Calculated properties

According to EAM (force field), orthorhombic TiMo [Cmme, No. 67] has a volume of 17 Å³ per atom.
At the SCAN+rVV10 level, Cs2VF4 [I4/mmm] shows a volume of 19 Å³ per atom.
According to SOGGA, rhombohedral Pd3HfSe5 [R3, No. 146] has a volume of 19 Å³ per atom.
At the r2SCAN meta-GGA level, YGa4AlN6 [P3m1] shows a volume of 12 Å³ per atom.
According to DFT (PBEsol), monoclinic HfPdSi [C2/m, No. 12] has a volume of 16 Å³ per atom. Experimentally, HfPdSi (Pnma) has a volume of 16.05 Å³/atom (diffraction).
At the r2SCAN meta-GGA level, tetragonal Ba2AuAl7 [P-4m2, No. 115] shows a volume of 23 Å³ per atom.
According to HSE06 hybrid DFT, La4PAsSb2 [P2/m] (+1% uniaxial strain along [001]) has a volume of 32 Å³ per atom.
At the MACE-MPA-0 (machine-learned potential) level, tetragonal CoNi5 [P4/mmm, No. 123] (uniaxial strain ∥ [110]: -0.8%) shows a volume of 11 Å³ per atom.
At the r2SCAN meta-GGA level, monoclinic MoW3C4 [Cm, No. 8] shows a volume of 11 Å³ per atom.
According to r2SCAN meta-GGA, LiCaAs [P4/nmm] has a volume of 28 Å³ per atom.
At the r²SCAN+rVV10 level, tetragonal TiIn4N5 [I-4m2, No. 119] shows a volume of 15 Å³ per atom.
At the DFT (PBEsol) level, monoclinic Co5Si [P2/m, No. 10] (remark: doubtful: it relaxed to a cell whose proportions differ from the given one's by over 8%) shows a volume of 10 Å³ per atom.
At the rVV10 level, PS [C2/c] (at 3 GPa) shows a volume of 21 Å³ per atom. Experimentally, PS (C2/c) at ambient pressure has a volume of 23.57 Å³/atom (diffraction).
At the HSE06 hybrid DFT level, tetragonal Bi2N [I41/amd, No. 141] shows a volume of 21 Å³ per atom.
At the DFT-LDA level, orthorhombic Ti3Fe [Immm, No. 71] shows a volume of 14 Å³ per atom.
At the MACE-MPA-0 (machine-learned potential) level, trigonal NiCu3In2 [P-3m1, No. 164] shows a volume of 15 Å³ per atom.